{"compound": "Mg₆TiO₈", "space_group": "Fm3̄m, cubic", "method": "HSE06", "κ_L along the highest-κ_L direction (BTE, HSE06, 600 K) [W m⁻¹ K⁻¹]": 5.71}
{"compound": "Sc₃VC₄", "space_group": "Immm, orthorhombic", "method": "r²SCAN", "heat of formation [eV atom⁻¹]": -0.57}
{"compound": "ErMnSi", "space_group": "Pnma, orthorhombic", "method": "r²SCAN", "heat of formation [eV atom⁻¹]": -0.68}
{"compound": "Ga2SnTe", "space_group": "I-42d", "method": "r²SCAN, on the structure from HSEsol, of the electrons alone, at long wavelengths", "n (r²SCAN)": 3.982, "r2SCAN birefringence": 0.087}
{"compound": "Hf₆C₅N", "space_group": "C2/m, monoclinic", "method": "r²SCAN, from the optical spectrum", "plasma frequency of the Drude term [eV]": 4.59}
{"compound": "Ba₂CaRh", "space_group": "Immm, orthorhombic", "method": "r²SCAN+rVV10", "K_0 [GPa]": 15}
{"compound": "HfZn₂Ga", "space_group": "P4/mmm, tetragonal", "system": "(110) slab", "method": "r²SCAN+rVV10", "surface energy σ [J m⁻²]": 2.05}
{"compound": "HfSnO₄", "space_group": "Cmmm, orthorhombic", "method": "r²SCAN", "electronic part of the relative permittivity (ε_el)": 4.18, "min ω_opt(Γ) [cm-1]": 121, "highest phonon frequency at Γ with the non-analytical term correction [cm-1]": 778, "average frequency of the IR-active modes [cm-1]": 258, "smallest principal static dielectric constant": 14.2}
{"compound": "Ag₂BeSiTe₄", "space_group": "I4̄, tetragonal", "method": "r²SCANh", "heat of formation [eV atom⁻¹]": -0.24}
{"compound": "MnNi₄Al₃", "space_group": "R3̄m, rhombohedral", "method": "r²SCAN, Reuss's bound at 300 K", "Reuss bulk modulus K_R at 300 K (r2SCAN) [GPa]": 161.4}
{"compound": "NaSn₄S₈", "space_group": "F4̄3m, cubic", "method": "r²SCAN+rVV10", "net magnetic moment μ [μB per atom]": 0.00}
{"compound": "AgMgGaTe₃", "space_group": "Cm, monoclinic", "method": "r²SCAN", "shear modulus G [GPa]": 15, "Young modulus [GPa]": 40}
{"compound": "IrP2", "space_group": "P21/c", "method": "r²SCAN+U+rVV10", "K_0 [GPa]": 213}
{"compound": "Ho₂PtBr₂", "space_group": "R3̄m, rhombohedral", "method": "rev-vdW-DF2", "ρ [g/cm³]": 8.33, "energy relative to the most stable decomposition products [meV/atom]": 16, "electronic density of states at the Fermi level N(E_F) [per eV per atom]": 0.19}
{"compound": "AgMg2InS4", "space_group": "Pmn21", "system": "(010) surface", "method": "r²SCAN", "surface energy σ [J m⁻²]": 0.54}
{"compound": "Ba₃W₂O₉", "space_group": "R3̄c, rhombohedral", "method": "r²SCANh", "heat of formation [eV atom⁻¹]": -2.90}
{"compound": "Fe₂Co₃Ge", "space_group": "P3̄m1, trigonal", "method": "r²SCAN", "heat of formation [eV atom⁻¹]": -0.20}
{"compound": "NiAsO₃", "space_group": "P1, triclinic", "system": "(101̄) slab", "method": "r²SCAN+U", "remark": "may be polar", "surface energy σ [J m⁻²]": 0.88}
{"compound": "Sr₄Pd₅As₃", "space_group": "P6̄m2, hexagonal", "method": "r²SCAN, with independent particles", "imaginary refractive index k of the film at 248 nm": 1.60, "thin-film refractive index (n) at λ = 248 nm": 1.68}
{"compound": "chalcopyrite MgSiP2", "space_group": "I-42d", "measured": "density = 2.29 g/cm³ (chalcopyrite, from lattice constants)", "method": "r²SCAN", "ρ [g/cm³]": 2.28, "energy relative to the most stable decomposition products [meV/atom]": -77, "atomization energy per atom [eV atom⁻¹]": 3.81}
{"compound": "Sr₂PO₃N", "space_group": "Pnma, orthorhombic", "method": "r²SCAN+rVV10", "shear modulus G [GPa]": 44, "Young modulus [GPa]": 115}
{"compound": "lanthanum diarsenide (LaAs₂)", "space_group": "P2₁/c, monoclinic", "measured": "LaAs2 (Cc): volume = 24.90 Å³/atom (295 K, diffraction)", "method": "r²SCAN+rVV10", "volume [Å3/atom]": 25.1}
{"compound": "TiV6Ge", "space_group": "Pm-3", "method": "r²SCAN, with independent particles", "imaginary refractive index k of the film at 248 nm": 2.99, "thin-film refractive index (n) at λ = 248 nm": 1.89}
{"compound": "Sr2CoSi2O7", "space_group": "P-421m", "method": "r²SCAN+U", "heat of formation [eV atom⁻¹]": -3.02}
{"compound": "InIr2O6", "space_group": "P21/m", "system": "(100) surface", "method": "r²SCAN", "workfunction [eV]": 5.88}
{"compound": "ordered GaSb₀.₂₅As₀.₇₅", "space_group": "P4̄3m, cubic", "system": "(100) slab", "method": "r²SCAN+rVV10", "surface energy σ [J m⁻²]": 0.99}
{"compound": "Ba₃Pd₄Tl₇", "space_group": "C2/m, monoclinic", "method": "r²SCAN", "ρ [g/cm³]": 10.02, "energy relative to the most stable decomposition products [meV/atom]": 20, "atomization energy per atom [eV atom⁻¹]": 3.10, "electronic density of states at the Fermi level N(E_F) [per eV per atom]": 0.48}
{"compound": "Sn₃Se₄", "space_group": "R3̄m, rhombohedral", "system": "(0001) slab", "method": "r²SCAN+rVV10", "workfunction [eV]": 5.30}
{"compound": "Ti₃Ru₄Si", "space_group": "P4/mmm, tetragonal", "method": "r²SCAN", "ρ [g/cm³]": 8.64, "energy relative to the most stable decomposition products [meV/atom]": 23, "atomization energy per atom [eV atom⁻¹]": 6.36, "electronic density of states at the Fermi level N(E_F) [per eV per atom]": 0.10}
{"compound": "GdTeCl", "space_group": "Pmmn, orthorhombic", "method": "r²SCAN", "heat of formation [eV atom⁻¹]": -2.05}
{"compound": "Cu3Sn", "space_group": "P63/mmc", "measured": "Cu3Sn (Cmcm): volume = 14.27 Å³/atom (293 K, diffraction)", "method": "r²SCAN", "volume [Å3/atom]": 14.0}
{"compound": "ordered In₀.₂₅Al₀.₇₅N", "space_group": "Cm, monoclinic", "system": "start: r²SCAN, carriers: holes", "method": "G₀W₀@r²SCAN", "G0W0 hole effective mass along the lightest direction [m₀]": 0.55, "maximum directional hole effective mass (G₀W₀) [m₀]": 15.88, "assured hole DOS mass m_dh from single-shot GW [m₀]": 1.80, "hole Fermi-surface complexity factor from one-shot GW": 2.4, "assured N_v*K* for holes from single-shot GW": 1.8}